Q: What does PBEsol give for Sr3ZnO4 (Pm-3m)?
A: The volume is 15 Å^3/atom.

Q: What does SevenNet-0 (machine-learned potential) give for CdSiCS (P3m1) (-1.5% strain applied along the [0001] axis)?
A: The volume is 16 Å^3/atom.

Task: estimate the PBE+U result for EuPdAl4 (Pmma).
Answer: volume 20 Å^3/atom

Task: estimate the PBEsol result for Si8C5Ge3 (Cm) (+2.4% strain applied along the [001] axis).
Answer: volume 14 Å^3/atom

Task: estimate the PBEsol result for In2PAs (P-4m2).
Answer: volume 27 Å^3/atom

Task: estimate the SevenNet-l3i5 (machine-learned potential) result for Zr10AlSi6Sn (P-31m).
Answer: volume 19 Å^3/atom

Q: What does PBE give for FeB-type TiSi (Pnma)?
A: The volume is 15 Å^3/atom.

Task: estimate the PBE result for Lu4Co7Sn6 (Im-3m).
Answer: volume 18 Å^3/atom

Task: estimate the SevenNet-0 (machine-learned potential) result for Hf3TiO8 (Cmmm).
Answer: volume 11 Å^3/atom

Q: What does optB88-vdW give for Hf3WTi2N6 (C2/m)?
A: The volume is 11 Å^3/atom.

Q: What does optB86b-vdW give for rock salt tantalum carbide (Fm-3m)?
A: The volume is 11 Å^3/atom.
When it is measured, the volume is 11.04 Å³/atom (diffraction).

Q: What does PBE give for Ti2CSi (Pmmn) (at 12 GPa)?
A: The volume is 12 Å^3/atom.

Task: estimate the revPBE result for Co (cobalt) (Fm-3m).
Answer: volume 11 Å^3/atom
In experiments on it, the volume is 11.13 Å³/atom (291 K, diffraction).

Task: estimate the PBEsol result for spinel zirconium(IV) nitride.
Answer: volume 13 Å^3/atom
Experiment gives Zr3N4 (I-43d) a volume of 10.94 Å³/atom (diffraction).

Task: estimate the r2SCAN result for δ′-NbN (P63/mmc) (-1% biaxial strain in the (0001) plane).
Answer: volume 10 Å^3/atom
Experimentally, unstrained NbN (P63/mmc) has a volume of 10.55 Å³/atom (diffraction).

Q: What does PBE give for YFe9Sn4 (I4/mcm)?
A: The volume is 16 Å^3/atom.

Q: What does PET-OMat-S (machine-learned potential) give for Sn2SiGe3 (Imm2)?
A: The volume is 27 Å^3/atom.

Task: estimate the PBEsol result for ZnGa6SiN8 (P-42m).
Answer: volume 11 Å^3/atom

Task: estimate the LDA result for CoPd3Ni2 (C2/m) (-4.5% strain applied along the [001] axis).
Answer: volume 12 Å^3/atom

Task: estimate the vdW-DF-C09 result for InGa2As3 (R3).
Answer: volume 25 Å^3/atom

Q: What does PBEsol give for Hf2WNb2N5 (Immm)?
A: The volume is 11 Å^3/atom.

Q: What does LDA give for TaAg3 (Pm-3m)?
A: The volume is 17 Å^3/atom.

Task: estimate the PBEsol result for BAl3As4 (Amm2) (Amm2-ordered).
Answer: volume 21 Å^3/atom

Task: estimate the SevenNet-0 (machine-learned potential) result for Mg3CuO4 (Pm-3m).
Answer: volume 10 Å^3/atom

Task: estimate the AM05 result for CoNiSi4 (P4/mmm).
Answer: volume 13 Å^3/atom

Task: estimate the r2SCAN result for IrPt4Al7 (P2/m) (under 16 GPa pressure).
Answer: volume 16 Å^3/atom

Q: What does PBEsol give for NbSiC2 (P63mc)?
A: The volume is 12 Å^3/atom.

Task: estimate the PBEsol result for CaZnO2 (P3m1) (+1% biaxial strain parallel to (0001)).
Answer: volume 12 Å^3/atom

Q: What does PET-OMat-S (machine-learned potential) give for AgCrS2 (silver chromium disulfide) (R3m)?
A: The volume is 19 Å^3/atom.
In the lab, it shows a volume of 17.93 Å³/atom (4 K, diffraction).

Q: What does PET-OMAD-S (machine-learned potential) give for TiNbMoSi6 (P2)?
A: The volume is 14 Å^3/atom.

Task: estimate the PBE result for Pb2SeTe (R-3m).
Answer: volume 33 Å^3/atom

Q: What does MEAM (force field) give for Fe4Co3 (R3)?
A: The volume is 12 Å^3/atom.